Simulation summary

When rhombohedral LiBePO4 [R3] is calculated with G0W0 from r2SCAN, the G0W0-corrected r2SCAN minimum direct band gap is 10.13 eV and the energy difference between the lowest direct and fundamental quasiparticle gaps (G₀W₀, r²SCAN starting point) is 0.11 eV.
When Ba4Sb2O [I4mm] (start: r²SCAN) is calculated with G0W0 from r2SCAN, the G0W0-corrected r2SCAN minimum direct band gap is 1.53 eV and the energy difference between the lowest direct and fundamental quasiparticle gaps (G₀W₀, r²SCAN starting point) is 0.00 eV.
When monoclinic LaYS4 [P21] (start: r²SCAN) is calculated with G0W0 from r2SCAN, the G0W0-corrected r2SCAN minimum direct band gap is 2.11 eV and the energy difference between the lowest direct and fundamental quasiparticle gaps (G₀W₀, r²SCAN starting point) is 0.74 eV.
We ran G0W0 from r2SCAN on rhombohedral SrHfO3 [R-3c] (start: r²SCAN) and found that its G0W0-corrected r2SCAN minimum direct band gap is 6.47 eV and its energy difference between the lowest direct and fundamental quasiparticle gaps (G₀W₀, r²SCAN starting point) is 0.05 eV. Measurements on SrHfO3 (Pnma) find a band gap of 6.1 eV (film, spectroscopic ellipsometry).
We ran G0W0 from r2SCAN on antifluorite Na2S [Fm-3m] (start: r²SCAN) and found that its G0W0-corrected r2SCAN minimum direct band gap is 4.73 eV and its energy difference between the lowest direct and fundamental quasiparticle gaps (G₀W₀, r²SCAN starting point) is 0.00 eV.
We ran G0W0 from r2SCAN on Sr3AsF3 [Pm-3m] and found that its G0W0-corrected r2SCAN minimum direct band gap is 3.62 eV and its energy difference between the lowest direct and fundamental quasiparticle gaps (G₀W₀, r²SCAN starting point) is 0.00 eV.
When orthorhombic CsAuO2 [Cmcm] (start: r²SCAN) is calculated with G0W0 from r2SCAN, the G0W0-corrected r2SCAN minimum direct band gap is 4.38 eV and the energy difference between the lowest direct and fundamental quasiparticle gaps (G₀W₀, r²SCAN starting point) is 0.35 eV.
We ran G0W0 from r2SCAN on defect chalcopyrite HgIn2Se4 and found that its G0W0-corrected r2SCAN minimum direct band gap is 1.64 eV and its energy difference between the lowest direct and fundamental quasiparticle gaps (G₀W₀, r²SCAN starting point) is 0.00 eV. When it is measured, the band gap is 1.45 eV.